Simulation summary

Crystal; Space group; Method; Result; experiment
monoclinic BaCaFeN2; C2/m; HSE06 hybrid DFT; "calculated minimum direct band gap 1.73 eV; calculated Eg^SOC 1.70 eV"; -
chalcopyrite CdSnP2; I-42d; HSE06 hybrid DFT; "calculated minimum direct band gap 1.14 eV; calculated Eg^SOC 1.13 eV"; band gap = 1.17 eV (chalcopyrite), band gap = 1.17 eV
tetragonal Sr2CaWO6; -; HSE06 hybrid DFT; calculated minimum direct band gap 4.62 eV; Sr2CaWO6 (double perovskite, P21/c): band gap = 3.51 eV (powder, optical gap quoted from earlier work)
orthorhombic CuHgInTe3; C2221; HSE06+D3; "calculated minimum direct band gap 0.81 eV; calculated Eg^SOC 0.55 eV; density 6.93 g/cm³; ΔE vs. competing phases 2 meV atom⁻¹"; -